Computed values

fcc YH2 by PBEsol => volume 11.4 Å³ per atom; vs measured: volume = 12.02 Å³/atom (diffraction)
NiFe in Pm-3m by PBE => volume 11.6 Å³ per atom; vs measured: NiFe (P4/mmm): volume = 11.49 Å³/atom (diffraction)
beta-cristobalite SiO2 in Fd-3m, ε_[001] = -2.4%, uniaxial by PBE => mass density 1.928 g cm⁻³, mean nearest-neighbour distance 1.614 Å, distance from oxygen to the closest atom in its first coordination shell 1.614 Å, maximum first-shell bond length around oxygen 1.614 Å, mean transverse normal strain 0.981 %; vs measured: unstrained SiO2 (β-cristobalite, Fd-3m): density = 2.2 g/cm³
zinc-blende CdTe in F-43m, ε_[110] = +2.4%, uniaxial by revPBE => calculated minimum direct band gap 0.701 eV; vs measured: unstrained CdTe (F-43m): band gap = 1.47 eV (direct)
SnBi2Se4 in Cmme by PET-MAD-S 1.6 (machine-learned potential) => VRH shear modulus G 24.43 GPa, Young's modulus (Voigt–Reuss–Hill average) 62.72 GPa, maximum zone-centre vibrational frequency of the computational cell 161.1 cm^-1, total energy with respect to the I-4m2-ordered phase -4.947 meV/atom, ν (Hill average) 0.284, polycrystalline longitudinal elastic wave velocity vl 3.422 km s⁻¹
SnPtS4 in P2/m by PBE+D3(BJ) => mass density 6.112 g cm⁻³, mean nearest-neighbour distance 2.428 Å, unit cell dimension a 5.296 Å, b-axis length 3.628 Å, c lattice constant 6.251 Å, β angle of the conventional unit cell 90.77 °
Li2ClF in P4/mmm by PBE => unit cell dimension a 3.374 Å, c lattice constant 4.640 Å, mass density 2.149 g cm⁻³, mean nearest-neighbour distance 2.320 Å, distance from lithium to the closest atom in its first coordination shell 2.320 Å, maximum first-shell bond length around lithium 2.385 Å
PtFeBO4 in Pnma by r²SCAN => magnetic moment per atom 0.00 μB/atom
Ga8SeS7 in P3m1 by LDA => calculated minimum direct band gap 1.264 eV
ordered CuS0.5Se0.5 in P-6m2 by r²SCAN (remark: doubtful: it includes the strain energy of another functional's geometry) => E_form -0.10 eV/atom
Fe2CO in R-3m, in the ferromagnetic phase by PBEsol => near-Fermi-level density of states (DOS, window half-width ≈ 0.4 eV) 0.857 states/eV per atom, spin polarisation in the vicinity of the Fermi level -71.51 %, largest local spin magnetic moment μ_spin 1.854 μ_B
Nb8C5N in Cmmm by r²SCAN => near-Fermi-level density of states (DOS, window half-width ≈ 0.4 eV) 0.386 states/eV per atom